{"compound": "GaSb3Se4Te2", "space_group": "R3m, #160", "system": "-0.8% biaxial strain in the (0001) plane", "method": "BEEF-vdW", "remark": "doubtful: the gap is so narrow that the bands may be crossed or inverted", "theoretical band gap [eV]": 0.1}
{"compound": "Ga2Al2N3As", "space_group": "Cmm2", "system": "on the lattice of Ga2Al2N3P", "method": "HSE06", "theoretical band gap [eV]": 0.3}
{"compound": "V-Mo-Mn-Cr compound V6Mo3MnCr2", "space_group": "Cmmm, #65", "system": "+2.4% uniaxial strain along [010]", "method": "LDA", "theoretical band gap [eV]": 0.0}
{"compound": "Pt7Ga", "space_group": "Fm-3m", "system": "on the lattice of Rh7Ga", "method": "PBEsol", "theoretical band gap [eV]": 0.0}
{"compound": "Mg2PbSiP4", "space_group": "I-4, #82", "method": "HSE06", "theoretical band gap [eV]": 1.6}
{"compound": "Al3GaPAs2Sb", "space_group": "P1", "method": "HSE06", "theoretical band gap [eV]": 1.7}
{"compound": "Ag2Ga2SSe3", "space_group": "R3m, #160", "method": "LDA", "theoretical band gap [eV]": 0.0}
{"compound": "MgZnCdSe2Te", "space_group": "P1, #1", "method": "PBEsol", "theoretical band gap [eV]": 1.1}
{"compound": "NbMoSi4C6", "space_group": "Pmm2", "method": "WC", "theoretical band gap [eV]": 0.0}
{"compound": "Ti-Mo-Co compound Ti5MoCo4", "space_group": "P4/mmm, #123", "method": "PBEsol", "theoretical band gap [eV]": 0.0}
{"compound": "CuPt-ordered InAlP2", "space_group": "R3m", "method": "HSE06", "theoretical band gap [eV]": 2.1, "expt.": "In0.5Al0.5P (zincblende random alloy, F-43m): smallest direct gap = 2.6 eV (film, low-temperature optical absorption)"}
{"compound": "copper silicide (CuSi)", "space_group": "Immm, #71", "method": "HSE06", "theoretical band gap [eV]": 0.0}